Computed values

Calculations on AlCuAgPt in Pmmm, #47 with r2SCAN meta-GGA yield a volume per atom of 14 Å3/atom. With PET-OMat-S (machine-learned potential), we obtain for AlCoCu<sub>2</sub> in P-3m1, #164 (-0.75% [0001] uniaxial strain) a volume per atom of 12 Å3/atom. With DFT (PBEsol), we obtain for WTiZrSi<sub>6</sub> in P2, #3 a volume per atom of 14 Å3/atom. Calculations on ordered ZnSe<sub>0.75</sub>Te<sub>0.25</sub> in Cm, #8 with DFT (PBE) yield a volume per atom of 25 Å3/atom. In experiments on unstrained PtCs2I6 (Fm-3m), the volume is 38.59 Å³/atom (diffraction). With r2SCAN meta-GGA, we obtain for vacancy-ordered double perovskite PtCs<sub>2</sub>I<sub>6</sub> ((001) in-plane biaxial strain of -2.4%) a volume per atom of 42 Å3/atom. Experiment gives AlNi (Pm-3m) a volume of 11.96 Å³/atom (diffraction). Calculations on AlNi in P2<sub>1</sub>3, #198 with MACE-MPA-0 (machine-learned potential) yield a volume per atom of 12 Å3/atom. Experiment gives unstrained KMnF3 (Pm-3m) a volume of 14.65 Å³/atom (293 K, diffraction). With DFT (PBEsol), we obtain for cubic perovskite KMnF3 in Pm-3m (-1% biaxial strain in the (001) plane) a volume per atom of 14 Å3/atom. Calculations on ordered Sc<sub>0.5</sub>In<sub>0.5</sub>N in P4/mmm, #123 with WC yield a volume per atom of 12 Å3/atom. Calculations on ordered ZnS<sub>0.5</sub>Se<sub>0.5</sub> in P6<sub>3</sub>mc, #186 with Stillinger-Weber (force field) yield a volume per atom of 21 Å3/atom. With DFT (PBE), we obtain for ordered Ta<sub>0.25</sub>Nb<sub>0.75</sub>P in P1, #1 (Cm-type ordering) a volume per atom of 16 Å3/atom. Calculations on RuTiCa<sub>2</sub>O<sub>6</sub> in I4/m, #87 with PBE+rVV10L yield a volume per atom of 11 Å3/atom. When Al2Ti (Cmmm) is measured, the volume is 16.09 Å³/atom (diffraction). Calculations on Al<sub>2</sub>Ti in Cmcm, #63 with MACE-MPA-0 (machine-learned potential) yield a volume per atom of 16 Å3/atom. With DFT (PBE), we obtain for CoFePt3Ni3 in P-4m2 a volume per atom of 13 Å3/atom. Calculations on Na<sub>3</sub>H<sub>6</sub>AsO<sub>7</sub> in R3, #146 with DFT (PBE) yield a volume per atom of 10 Å3/atom. In experiments on unstrained FeNi3 (Pm-3m), the volume is 11.14 Å³/atom (diffraction). With EAM (force field), we obtain for FeNi<sub>3</sub> in C2/m, #12 ((001) in-plane biaxial strain of -0.5%) a volume per atom of 11 Å3/atom. With DFT (PBEsol), we obtain for ordered GeS<sub>0.75</sub>Te<sub>0.25</sub> in R-3m, #166 a volume per atom of 21 Å3/atom. Calculations on BiSb<sub>3</sub>SeTe<sub>5</sub> in Imm2, #44 with DFT (PBEsol) yield a volume per atom of 30 Å3/atom. Calculations on AlCuAgNi in F-43m, #216 with MS2 yield a volume per atom of 13 Å3/atom. Calculations on TaGe in F-43m, #216 with PBEsol+SOC yield a volume per atom of 24 Å3/atom. With DFT (PBE), we obtain for W<sub>2</sub>LaLiO<sub>8</sub> in I-4, #82 a volume per atom of 14 Å3/atom. With MACE-MPA-0 (machine-learned potential), we obtain for W2HfCN2 in I4/mmm a volume per atom of 11 Å3/atom. With EAM (force field), we obtain for PdCo<sub>2</sub>Fe<sub>2</sub> in I4mm, #107 ((100) in-plane biaxial strain of +1.5%) a volume per atom of 12 Å3/atom. Calculations on V<sub>2</sub>MnO<sub>6</sub> in C2/m, #12 (under 12 GPa) with DFT-LDA yield a volume per atom of 10 Å3/atom. With MACE-MPA-0 (machine-learned potential), we obtain for ZnGeSi2N4 in I-4, tetragonal (-1% axial strain in the [001] direction) a volume per atom of 12 Å3/atom. Calculations on GeSi<sub>2</sub>O<sub>6</sub> in C2, #5 ((001) in-plane biaxial strain of +0.8%) with rigid-ion Morse (force field) yield a volume per atom of 14 Å3/atom. Calculations on ordered Ge<sub>0.25</sub>Si<sub>0.75</sub>O<sub>2</sub> in P3, #143 ((0001) in-plane biaxial strain of -1.2%) with AM05 yield a volume per atom of 15 Å3/atom. Calculations on Ca3Hf3Al2C2 in P-4m2 (-0.5% uniaxial strain along [110]) with DFT (PBE) yield a volume per atom of 20 Å3/atom. Experimentally, TiCo2Ga (Fm-3m) has a volume of 12.47 Å³/atom (diffraction). Calculations on TiCo2Ga in P4/mmm with MACE-MPA-0 (machine-learned potential) yield a volume per atom of 12 Å3/atom. Calculations on PaN in Fm-3m with rev-vdW-DF2 yield a volume per atom of 15 Å3/atom. As measured, unstrained Si3N4 (P63/m) has a volume of 10.39 Å³/atom (200 K, diffraction). With PET-OMat-S (machine-learned potential), we obtain for γ-Si<sub>3</sub>N<sub>4</sub> in Fd-3m, #227 ((001) in-plane biaxial strain of +0.5%) a volume per atom of 8 Å3/atom. With PET-OMat-S (machine-learned potential), we obtain for HfNb5CN5 in P3m1 (at 8 GPa) a volume per atom of 11 Å3/atom. With r2SCAN meta-GGA, we obtain for Ti<sub>2</sub>ZrHfN<sub>4</sub> in Cmmm, #65 ((001) in-plane biaxial strain of +3%) a volume per atom of 11 Å3/atom.